DFT results

r2SCAN meta-GGA run on Li3Pd4Bi (No. 139) finished: modulus of rigidity = 24 GPa, modulus of elasticity = 66 GPa
r2SCANh run on Ba2MnTe3 (Pnma) finished: atomic volume = 37 Å³ per atom [experiment: volume = 36.36 Å³/atom (diffraction)]
r2SCAN+rVV10 run on manganese selenophosphate (MnPSe3) (No. 148) finished: site magnetic moment (max.) = 4.38 Bohr magnetons, magnetic polarization J = 0.00 T, FM stabilisation energy against the most favourable competing order = -45 meV per magnetic atom [experiment: ordered moment = 3.6 μB (for Mn, 1.5 K, neutron powder diffraction)]
HSE06 hybrid DFT run on Al2Te2Se (No. 44) finished: calculated energy gap = 2.7 eV
HSE06 hybrid DFT run on Ag2MnSnS4 (No. 31) finished: net magnetization = 0.0 Bohr magnetons per atom
r2SCAN+rVV10 run on CaMnSe2 (No. 156) finished: E_form = -1.5 eV atom⁻¹
r2SCAN+rVV10 run on BaGa2Te2Se2 (No. 66) finished: calculated Eg^dir = 1.40 eV
r2SCAN meta-GGA run on Zr3V3C (Fd-3m) finished: atomic volume = 17 Å³ per atom
r2SCAN+DMFT at 600 K, paramagnetic run on LiNi3O4 (No. 12) finished: maximum root-mean-square z component of the instantaneous local moment in DMFT = 1.90 Bohr magnetons, largest long-time local moment (z component, paramagnetic DMFT) = 1.86 Bohr magnetons
a photovoltaic cell's simulation (drift-diffusion, with G0W0's gap and AMSET on r2SCAN's bands) run on GeP2S6 (No. 146), light: sun, lifetime: 1, gap: G0W0, bands: semilocal finished: solar cell efficiency = 10.48 %, Voc under sunlight = 1.18 V, Jsc/Pin under sunlight = 108 mA/W, FF (solar illumination) = 82 %
HSE06 hybrid DFT run on Cd2PtO4 (No. 55) finished: calculated Eg^dir = 2.15 eV
r2SCAN meta-GGA run on CaAuSb (P63mc) finished: calculated density = 7.90 g cm⁻³, E_hull (compound itself excluded from the hull) = -105 meV/atom, E_coh per atom = 3.61 eV atom⁻¹, total density of states (TDOS) at EF = 0.02 per eV per atom